formula; symmetry; case; theory; remark; result; expt.
β-Ti3Au; Pm-3n; -; r2SCANh; -; volume 16.4 Å³/atom; volume 16.54 Å³/atom (diffraction)
Cs2HfF6 (cesium hexafluorohafnate); P-3m1; -; GGA-PBE; -; "cell parameter a 6.501 Å; unit-cell parameter c 5.178 Å"; a = 6.39, c = 5 Å (hexagonal, powder, X-ray diffraction card)
K2Mo2O7 (potassium dimolybdate); P-1; -; HSE; -; "cell parameter a 7.026 Å; b 7.307 Å; unit-cell parameter c 7.654 Å; α 81.43 °; unit-cell angle β 69.43 °; γ 86.23 °"; -
α-GeSe; Pnma; on the r2SCAN+rVV10 structure; PBE0; -; calculated lowest direct bandgap 2.00 eV; smallest direct gap 1.21 eV (orthorhombic layered, 300 K, photoreflectance)
ZnAl2O4 spinel; Fd-3m; -; SCAN; -; bulk modulus 216 GPa; bulk modulus 211 GPa (polycrystal)
zinc-blende copper(I) chloride; F-43m; -; GGA-PBE; of the electrons alone, at long wavelengths; "refractive index (RI) 2.29; birefringence Δn 0.000"; refractive index 2.019 (at 488 nm)
perovskite samarium chromite; -; -; revPBE; -; volume 11.7 Å³/atom; SmCrO3 (Pm-3m): volume 11.50 Å³/atom (diffraction)
Cs5P5Se12; P-4; r2SCAN+rVV10 optimized structure; r2SCANh; -; calculated band-gap energy 2.25 eV; optical gap 2.17 eV (approximate absorption edge)
MgCu2-type ZrFe2; -; -; HSEsol; -; net magnetization 1.31 μ_B/atom; saturation moment per atom 1.07 μB (C15, 4.2 K)
stephanite (Ag5SbS4); -; -; r2SCAN+D3; -; "cell parameter a 7.772 Å; b 12.308 Å; unit-cell parameter c 8.564 Å"; a = 7.873, b = 12.467, c = 8.583 Å (diffraction, on the paper's own axes)
YCd4O(BO3)3; Cm; -; LAK; -; calculated lowest direct bandgap 2.80 eV; -
skutterudite cobalt triantimonide; -; -; vdW-DF-cx; -; "isotropic modulus of rigidity 61.8 GPa; E (polycrystalline average) 152 GPa; isotropic Poisson's ratio 0.229; elastic constant C11 199 GPa; elastic constant C12 40.6 GPa; elastic constant C13 40.6 GPa"; shear modulus 57 GPa (skutterudite, 298 K, 95% dense), Young's modulus 148 GPa (skutterudite, 298 K, 99% dense), Poisson's ratio 0.2 (skutterudite, 298 K, 99% dense)
PbCrO4; P21/c; -; vdW-DF-cx; -; "cell parameter a 6.772 Å; b 7.420 Å; unit-cell parameter c 8.710 Å; unit-cell angle β 127.21 °"; b = 7.41, c = 6.779 Å (monazite-type monoclinic, 300 K, P21/n setting, powder XRD, on the paper's own axes)
Cs2AgVS4; Fddd; -; r2SCAN+D3; -; formation energy from the elements -1.15 eV/atom; -
K2EuSiSe5; P21/c; -; r2SCAN+D3; -; net magnetization 0.78 μ_B/atom; -
Tl2Te3 (dithallium tritelluride); Cc; -; HSE06+D3; -; calculated band-gap energy 0.62 eV; Tl2Te3 (C2/c): band gap 0.68 eV
green phase BaTm2CuO5; -; -; r2SCAN+D4; -; formation energy from the elements -3.11 eV/atom; -
CePt; Cmcm; -; LAK; -; net magnetization 0.71 μ_B/atom; -
skutterudite cobalt triarsenide; -; -; PET-MAD, harmonic, on a structure that the potential relaxed and DFT didn't; without LO-TO splitting; highest optical phonon frequency at Γ 303 1/cm; -
cadmium germanium phosphide chalcopyrite; -; -; revTPSS; -; volume 22.5 Å³/atom; volume 22.15 Å³/atom (diffraction)
c-silicon; -; -; SCAN; -; cell parameter a 5.429 Å; a = 5.431 Å (face-centred cubic)
Cr7C3 (heptachromium tricarbide); Pnma; -; PBE0; -; spin magnetic moment μS on the chromium atom 2.99 Bohr magnetons; -
K2Hg(CN)4 (potassium tetracyanomercurate); Fd-3m; -; GGA-PBE; -; volume 25.0 Å³/atom; volume 23.61 Å³/atom (diffraction)
alpha-chromia; -; -; PBE+U; in its own antiferromagnetic order; net magnetization 0.00 μ_B/atom; -
hcp hafnium; -; -; r2SCAN+rVV10; -; bulk modulus 113 GPa; bulk modulus 108 GPa (298 K)
RuO2; P42/mnm; -; HSE06+D3; -; calculated band-gap energy 0.54 eV; band gap 0 eV (a metal, no gap)
Bi12GeO20; I23; -; GGA-PBEsol; -; calculated band-gap energy 2.35 eV; band gap 3.25 eV (photoconductivity)
empressite (AgTe); -; r2SCAN+rVV10 optimized structure; HSE; -; calculated lowest direct bandgap 0.86 eV; band gap 0.73 eV (orthorhombic)
AlBr3; P21/c; -; GGA-PBEsol; it relaxed far from the starting structure; formation energy from the elements -1.06 eV/atom; formation enthalpy -494.8 kJ/mol (298.15 K, solution reaction calorimetry)
PbCuAsS3; Pmn21; -; PBE0; -; calculated band-gap energy 2.45 eV; band gap 1.33 eV (295 K)
half-Heusler TiPtSn; -; -; HSEsol; -; formation energy from the elements -1.00 eV/atom; -
Ba(IO3)2·H2O; C2/c; -; r2SCAN0; -; formation energy from the elements -1.06 eV/atom; formation enthalpy -1322 kJ/mol for BaH2I2O7 (compiled standard thermodynamic table)